Computed values

ordered Sc0.5In0.5N (space group P4/mmm); PET-MAD-S 1.6 (machine-learned potential); energy of formation: -1.05 eV per atom
ordered In0.8Ga0.2P (space group I-4m2); LDA; energy of formation: -0.24 eV per atom
ordered Zr0.5Ti0.5S2 (space group P-3m1); GGA-PBE (remark: doubtful: it includes the strain energy of another functional's geometry); energy of formation: -1.38 eV per atom
GaIn2As3 (space group P3m1); GGA-PBEsol; energy of formation: -0.21 eV per atom
LiCH3S3 (space group Pna21); r2SCAN+D3(BJ); energy of formation: -0.30 eV per atom
c-zirconium(IV) oxide; r²SCAN (remark: doubtful: it includes the strain energy of another functional's geometry); energy of formation: -3.74 eV per atom [experiment: ZrO2 (monoclinic, P21/c): formation enthalpy = -1100.6 kJ/mol, or -3.8023 eV/atom (298 K)]
SnTl2Te3 (space group C2/m); rev-vdW-DF2; energy of formation: -0.20 eV per atom
NbCoSi2 (space group P4/mmm); r²SCAN; energy of formation: -0.19 eV per atom
TbMn6Pb6 (space group P6/mmm); GGA-PBE; energy of formation: 0.23 eV per atom
Bi2ScS4I (space group P4/mmm); r2SCAN+rVV10 (remark: doubtful: it includes the strain energy of another functional's geometry); energy of formation: -0.81 eV per atom
SnTe (space group P63/mmc); PW91 (remark: doubtful: it includes the strain energy of another functional's geometry); energy of formation: -0.23 eV per atom [experiment: SnTe (Fm-3m): formation enthalpy = -60.67 kJ/mol, or -0.3144 eV/atom (298 K, mass spectrometry of the vapour)]
TiHf2N3 (space group C2/m); GGA-PBEsol; energy of formation: -1.96 eV per atom
manganese monoarsenide (space group P63/mmc), initially wurtzite; MACE-MPA-0 (machine-learned potential) (remark: not the ground state); energy of formation: -0.04 eV per atom [experiment: formation enthalpy = -57 kJ/mol (hexagonal, 298 K)]
GaSr6N5 (space group P63/mcm); GGA-PBEsol; energy of formation: -0.71 eV per atom
ordered CdS0.5Se0.5 (space group R3m); PET-OMAD-S (machine-learned potential); energy of formation: -0.59 eV per atom
MgGaAlO4 (space group R3m); GGA-PBEsol; energy of formation: -2.48 eV per atom
CuAuO2 (space group R-3m); LAK (remark: doubtful: it includes the strain energy of another functional's geometry); energy of formation: -0.21 eV per atom
MoHfP (space group P-62m); MACE-MPA-0 (machine-learned potential); energy of formation: -0.98 eV per atom
SrCa (space group P4/mmm); GGA-PBEsol; energy of formation: 0.02 eV per atom
TaWC (space group P3m1); r²SCAN (remark: doubtful: it includes the strain energy of another functional's geometry); energy of formation: -0.38 eV per atom
Zn5Ca2O7 (space group R3m); GGA-PBE; energy of formation: -1.76 eV per atom
BiSb3SeTe5 (space group R3m); PBE+D3(BJ); energy of formation: -0.18 eV per atom
Au4PbGeP4 (space group Amm2); GGA-PBE; energy of formation: -0.08 eV per atom
Hf4CP4 (space group I4/mmm); PET-OMat-S (machine-learned potential); energy of formation: -0.56 eV per atom